Al1 Na1 Se2 (I-42d), under uniaxial strain of +0.8% in the [110] direction by HSE06 -> calculated minimum direct energy gap 3.682 eV, direction-averaged hole mass mh (harmonic mean) 0.616 m₀, strain energy 0.102 meV per atom, applied uniaxial stress (σ > 0 for tension) 0.145 GPa
Ag4 Al1 Ga1 Y6 (C2/m), +0.8% (010) biaxial strain by r²SCAN+rVV10 -> density of states within about 0.4 eV of the Fermi energy 0.730 states/eV per atom
Cu2 Ge1 Te3 (Cm), Cm configuration by MACE-MPA-0 (machine-learned potential) -> E_f -0.09 eV per atom; vs measured: Cu2 Ge1 Te3 (phase not stated): formation enthalpy = -92 kJ/mol (298 K, EMF)
Nb5Au2 (I4/mmm) by r²SCAN-L -> density of states within about 0.2 eV of the Fermi energy 0.974 states/eV per atom
Al1 Pd5 (P4/mmm) by PBEsol -> E_f -0.39 eV per atom
hexagonal Ni3N, +2% (10-10) biaxial strain by HISS -> calculated energy band gap 0.00 eV
Ga2 Hf6 Rh1 (P-62m) by SevenNet-0 (machine-learned potential) -> volume 19.9 Å3/atom
Co1 Fe1 Ga1 (I4mm) by RPA@PBEsol (remark: doubtful: it includes the strain energy of another functional's geometry) -> E_f -0.13 eV per atom
LaSiO (R-3m) by PBEsol -> direction-averaged hole mass mh (harmonic mean) 1.401 m₀, median photon energy hν for optical transitions 2.986 eV
F1 Lu1 O3 Se1 (P-1) by PBEsol -> optical absorption threshold at 10 per micron 4.496 eV, reflectance at 589 nm 10.20 %, RI at 589 nm 1.938, k (589 nm) 0.000, RI at 193 nm 2.062, k (193 nm) 0.672
Au3 In1 Mg4 (P4/mmm) by LDA -> density of states within about 0.2 eV of the Fermi energy 0.306 states/eV per atom
C1 O2 (P4_2/mnm) by rVV10 (remark: without LO-TO splitting) -> highest phonon wavenumber at q = 0 (without LO–TO splitting) 2274 cm-1; vs measured: C1 O2 (alpha-C1 O2 (cubic), Pa-3): highest zone-centre phonon = 2344 cm⁻¹ (film, 65 K, infrared transmission spectroscopy)
wurtzite AlAs (P6_3mc), under uniaxial strain of +1% in the [0001] direction by GFN1-xTB (tight binding) -> volume 21.8 Å3/atom; vs measured: unstrained AlAs (F-43m): volume = 22.67 Å³/atom (diffraction)
Cl1 H1 (Pm-3m), at p = 1.5 GPa by HSE06 (remark: doubtful: it includes the strain energy of another functional's geometry) -> relative enthalpy ΔH vs. the Pnma polymorph 2044 meV per atom
Li2 Nb1 Se4 V1 (P-6m2) by PET-OMat-S (machine-learned potential) -> volume 17.8 Å3/atom
Ba1 Bi1 S3 (Pm-3m) by LAK -> density of states within about 0.2 eV of the Fermi energy 0.527 states/eV per atom
Cd3 Hg1 Te8 Zn4 (R3m) by HSE06 -> calculated energy band gap 1.20 eV
O4 V1 Zr1 (P2/c), alternating spin-up and spin-down (001) planes by HSE06 -> calculated energy band gap 2.70 eV
Mg4 Se1 Te4 Zn1 (Cm) by PBEsol -> E_f -0.80 eV per atom
InGaSTe (Ima2) by PET-OMat-S (machine-learned potential) (remark: without LO-TO splitting) -> highest phonon wavenumber at q = 0 (without LO–TO splitting) 273 cm-1
PdSnS2Te (C2/m) by r²SCAN+rVV10 -> E_f -0.40 eV per atom
C2H4N4 (P2_1/c), at p = 0.5 GPa by r²SCAN+D3(BJ) -> calculated energy band gap 5.29 eV
Al2 Ga2 S5 Se1 (C2), +1.5% (001) biaxial strain by PBEsol -> volume 18.4 Å3/atom
Sr2CoGe (R3m) by PBEsol+SOC (remark: doubtful) -> Fermi velocity averaged over the Fermi surface 2.531 10⁵ m/s
F6 Pt1 Tl2 (P-3m1), under uniaxial strain of +3% in the [1-100] direction by PBEsol (remark: doubtful: two programs disagree under PBEsol) -> k (193 nm) 1.112
CoNiV2Sb4 (P-3m1), +0.75% biaxial strain in the (0001) plane by PBEsol -> density of states within about 0.2 eV of the Fermi energy 0.785 states/eV per atom, strain energy 0.951 meV per atom, average in-plane stress (σxx + σyy)/2 (tensile > 0) 1.088 GPa
Co6 Ta5 W1 (Immm), in the Ta5WMo6 lattice by HSE06 -> calculated energy band gap 0.00 eV
C4H4O2 (P-1) by GLLB-SC (remark: doubtful) -> direction-averaged hole mass mh (harmonic mean) 3.590 m₀
Co2 Ni1 Pt2 (R3m) by PBEsol (remark: doubtful: the cell is unstable against strain in DFT) -> c11 361.7 GPa, c12 206.2 GPa, c13 152.6 GPa, c33 402.9 GPa, c44 -4.69 GPa
S2 W1 (R-3m) by r²SCAN+D3(BJ) -> K0 51 GPa; vs measured: S2 W1 (P63/mmc): bulk modulus = 61 GPa
Ca2In (Cmcm) by r2SCAN (remark: doubtful: the cell's symmetry or starting geometry may have kept it from a lower structure) -> longest In bond length in the first coordination shell 3.856 Å
As2 B5 N2 P1 (R3m) by r2SCAN -> calculated minimum direct energy gap 0.331 eV